Simulation summary

Measurements on WP2 (Cmc21) find a = 3.164, c = 4.98 Å (orthorhombic Cmc2_1, powder X-ray diffraction, on the paper's own axes) and a density of 9.17 g/cm³ (MoP2 type). PBE gives WP₂ [No. 36] an a-axis lattice constant of 3.187 Å, a b-axis length of 11.22 Å, a cell length c of 5.003 Å, a ρ of 9.129 g/cc, a mean nearest-neighbour (NN) spacing of 2.278 Å and a smallest first-neighbour distance of phosphorus of 2.169 Å.
PBE predicts that VTaC₂ [No. 187] has a lowest optical-branch frequency at the BZ center (negative for an imaginary mode) of 246.7 cm^-1.
PBE gives Li8HfO6 [R-3] (remark: doubtful) a m_e* of 1.57 mₑ.
PBE gives ScIn₂AlO₆ [No. 8] (uniaxial strain ε = -1% along [100]) a m_e* of 0.31 mₑ.
CHGNet 0.3.0+D3(BJ) (machine-learned potential) gives ScAl₂N₃ [No. 156] (remark: without LO-TO splitting) a highest-frequency Γ mode without LO–TO splitting of 750 cm^-1.
WC gives NbW2Re [P4mm] a density of states within about 0.2 eV of the Fermi energy of 0.499 states/eV per atom.
r²SCAN gives L12 NbRh₃ a bulk elastic modulus of 274 GPa.
PBE gives MnAlO₃ [No. 2] a longest Mn bond length in the first coordination shell of 2.190 Å.
LDA predicts that ordered Sn₁.₅Si₁.₅N₄ [No. 146] has a m_e* of 0.24 mₑ.
PBE gives Cs4NiAu6Ge2 [R-3m] a largest atomic spin magnetic moment of 0.000 μ_B.
MACE-MPA-0 (machine-learned potential) gives CdIn2Se4 [I-42m] a cell volume per atom of 31 Å^3/atom.
PBEsol gives FePdCo₂ [No. 139] ((001) biaxial strain, ε = -2.4%) a density of states within about 0.2 eV of the Fermi energy of 0.944 states/eV per atom, an average band velocity magnitude at E_F of 3.204 10⁵ m/s, a spin polarization ratio near the Fermi energy of -68.98 %, a largest atomic spin magnetic moment of 2.755 μ_B, a strain energy of 13.60 meV/atom and a direction-averaged in-plane stress σ_ip (positive for tension) of -8.183 GPa.
LDA gives Ga₂PCl [No. 187] a cell volume per atom of 26 Å^3/atom.
PET-OMat-S (machine-learned potential) predicts that La2AsN [P4/mmm] has a formation energy of -1.1 eV/atom.
MACE-MPA-0 (machine-learned potential) predicts that Bi₂TaPO₈ [No. 8] has a formation energy of -2.0 eV/atom.
PBEsol predicts that AgBiCr₂O₈ [No. 82] (+1.8% [100]/[001] shear strain) has a calculated VBM–CBM gap of 1.3 eV.
mBJ predicts that PbCdSSe [No. 156] has a m_e* of 0.48 mₑ.
SevenNet-l3i5 (machine-learned potential) predicts that PbCdSe2 [R-3m] (remark: without LO-TO splitting) has a highest-frequency Γ mode without LO–TO splitting of 149 cm^-1.
MACE-MPA-0 (machine-learned potential) gives Cd₄GeS₃Te₂ [No. 107] (remark: without LO-TO splitting) a highest-frequency Γ mode without LO–TO splitting of 292 cm^-1.
PBE+D3(BJ) gives Hf₂ZrS₅Se [No. 156] ((0001) biaxial strain, ε = -0.75%) a calculated smallest direct gap of 0.982 eV.
PBEsol gives ordered Ta₀.₅Nb₀.₅S₁.₅Se₀.₅ [No. 156] ((0001) biaxial strain, ε = -0.8%) a density of states within about 0.2 eV of the Fermi energy of 0.819 states/eV per atom.
PBE gives ordered In₀.₅Ga₁.₅O₃ [No. 148] (50% unlike-species pairs, R3̄ ordering) a cell volume per atom of 11 Å^3/atom.
PBE+D3(BJ) predicts that Sb₂Te₃ [No. 166] ((0001) biaxial strain, ε = +2%) has a lowest optical-branch frequency at the BZ center (negative for an imaginary mode) of 52.01 cm^-1.
RPBE gives CdPbSeTe [No. 156] (remark: without LO-TO splitting) a highest-frequency Γ mode without LO–TO splitting of 152 cm^-1.
PBE predicts that TiMo [No. 65] (-2.4% [010] uniaxial strain, lateral dimensions fixed) has a calculated VBM–CBM gap of 0.0 eV.
SevenNet-l3i5+D3(BJ) (machine-learned potential) gives half-Heusler ScPdSb [No. 216] ((110) biaxial strain, ε = +2.25%) (remark: without LO-TO splitting) a highest-frequency Γ mode without LO–TO splitting of 217 cm^-1.
PBEsol predicts that BeCdSeTe [Amm2] has a cell volume per atom of 22 Å^3/atom.
MACE-MPA-0+D3(BJ) (machine-learned potential) gives La2LuAlO6 [C2/m] a lowest optical-branch frequency at the BZ center (negative for an imaginary mode) of 86.15 cm^-1.
PBEsol predicts that Al3BP2As2 [Pmm2] has a calculated VBM–CBM gap of 0.5 eV.
LDA gives WC2 [P6222] a DOS at the Fermi level of 0.312 states/eV per atom.
PBEsol predicts that ZnIn₆SiN₈ [No. 6] has an a-axis lattice constant of 6.141 Å, a b-axis length of 3.383 Å, a cell length c of 11.07 Å, a ρ of 6.458 g/cc, a mean nearest-neighbour (NN) spacing of 2.022 Å and an interaxial angle β in the conventional cell of 90.01 degrees.
Experimentally, Ga2O3 (R-3c) has a band gap of 5.1 eV (α, corundum). HSE06@PBE gives corundum-type Ga₂O₃ a calculated VBM–CBM gap of 4.0 eV.